crystal	symmetry	case	theory	remark	result	measured
IGZO (InGaZnO4)	P2/m	Va_Ga-Va_O, ordered cations, at the O site with nearest neighbours 2 Ga + 2 Zn (d_avg = 1.99 Å), spin moment 1 μB in the 0 charge state and 0 μB in the -1 charge state	DD-r2SCAN	-	(0/-1) defect level above the top of the valence band 1.78 eV; (0/-1) defect level below the bottom of the conduction band 2.30 eV	-
aminated (001) monoclinic HfO2 covered by 3.8 bridging NH2 and 3.8 bridging OH per square nanometre	-	etch step HBr(g) → Br (on 1 Hf) + H (on 1 O) (HBr splitting its H-Br bond, starting over Hf and O), 1.06 nm^2 surface supercell	r2SCAN+rVV10	not checked against measurements; no saddle was found; the surface is metastable, as it has a lower form	forward activation energy, relative to the initial state (IS) 0.00 eV	-
α-cristobalite SiO2(101) with 4.9 single silanols per nm²	-	reaction O-Hf(C5H5)(NMe2)2* + H2 → O-HfH(C5H5)(NMe2)* + HNMe2 (co-reactant's ligand exchange; following O-H* + HfCp(NMe2)3 → O-Hf(C5H5)(NMe2)2* + HNMe2; the grafted Hf is bonded to one O of the surface), 1.63 nm² cell	ωB97M-V//r2SCAN+rVV10	not checked against measurements; other bonds change too	reaction energy from separated reactants to separated products 0.93 eV; energy of reaction from isolated reactants to adsorbed products, before any product desorbs -0.10 eV; energy cost of desorbing the gaseous product from the surface 1.04 eV	-
zinc blende boron phosphide	F-43m	point defect Sb_B, neutral charge state, defect density 1×10²⁰ cm⁻³	HSE06 (partly with r2SCAN force constants) + T-matrix and Boltzmann transport	the same calculation in r2SCAN missed its lab check; rough, as its electronic state depends on the k-points	κL at 200 K 176 W/m-K; κL at 400 K 113 W/m-K; κL at 600 K 89.1 W/m-K	-
the reaction Sc(CH3C(CH2)CH3)I2* → ScI2* + CH3C(CH2)CH3* on Al/Sc-terminated Al3Sc(111)	-	-	rev-vdW-DF2	this method missed its lab check	activation energy (Ea) relative to the adsorbed reactant state 0.70 eV	-
CH2C(CH)CH2_ads on molybdenum (111)	-	-	rev-vdW-DF2	-	smallest bond length between C of the adsorbate and Mo of the surface 2.17 Å; longest C-H bond length in the adsorbate 1.11 Å; maximum C-C bond length within the adsorbate 1.48 Å	-
O at an interstitial site in amorphous In-Ga-Zn oxide (In:Ga:Zn = 3:2:1 at. ratio)	-	at a site where it rests at charge 0 as a peroxide ion, with O bonded to In at 2.14 Å, In at 2.14 Å, and O bonded to Zn at 1.96 Å, In at 2.24 Å, Zn at 2.30 Å	DD-PBE0	a learned potential made the glass; not checked against measurements, and a related check on crystals missed; a single hole may be bound too weakly; one site in one model	effective electron correlation energy (U) -0.14 eV	-
zirconium nitride (ZrN)	Fm-3m	free-standing wire, 0.44 nm across and running along [111],, Zr5N5 per period, 10 atoms in total	DFT-r2SCAN	magnetic here, unlike the bulk, perhaps spuriously	calculated Eg 0.62 eV	undoped ZrN (Fm-3m): band gap 0 eV (a metal, no gap)
amorphous Ga-Zn oxide (Ga:Zn = 5:1)	-	Ga atom (neighbours O at 1.81, 1.84 and 1.86 Å; nearest metal Ga at 2.84 Å; 1.73 Å from the defect) with the most spin in its sphere at an O vacancy (charge +1; the missing O was bonded to 3 Ga; nearest metals Ga at 1.7 Å, Ga at 1.7 Å, Ga at 1.9 Å, Ga at 3.2 Å and Zn at 3.3 Å)	HSE06 on r2SCAN geometries	not checked against measurements; a learned potential made the glass; this method's Ga and In couplings were 30 to 70% too small in two measured radicals; the isotropic part lacks core polarization; this form is never the stable one in HSE06	Ga-69 isotropic HFCC 1736 MHz; ⁶⁹Ga hyperfine tensor eigenvalue closest to zero 1670 MHz; ⁶⁹Ga hyperfine principal value (intermediate in magnitude) 1671 MHz; ⁶⁹Ga hyperfine tensor eigenvalue of greatest magnitude 1868 MHz	-
V_O in a-In-Ga-Zn-O (In:Ga:Zn = 1:3:6)	-	O site with 1 Ga + 3 Zn neighbours, averaged over 11 sites, EF = CBM, ½O2 reference	DFT-HSE06	a learned potential made the glass; not checked against measurements	energy of formation for charge state +2 3.87 eV	-
Si dangling bond back-bonded to two Si and one O near the HfO2/Si(001) interface	-	0.6 Å into the Si from interface 2, the lower (001) face of Si against HfO2, total charge 0, reaction: Si-H + H′2 → Si-H′ + HH′	DFT-r2SCAN	one path at one site in one model; the reactants have a lower arrangement; the same calculation in HSE06 missed its lab check	forward activation energy 1.66 eV	-
Pca2₁ ZrO2 with 3.12% Mg on cation sites, compensated by vacancies on 1.56% of O sites	-	lattice-matched to the polar phase's (111) plane under -1% biaxial strain, own minimum-energy orientation, cation disorder from a single Zr31MgO63 SQS	DFT-r2SCAN	not checked against measurements	ΔE vs. polar Pca21 film 0.0 meV per formula unit	-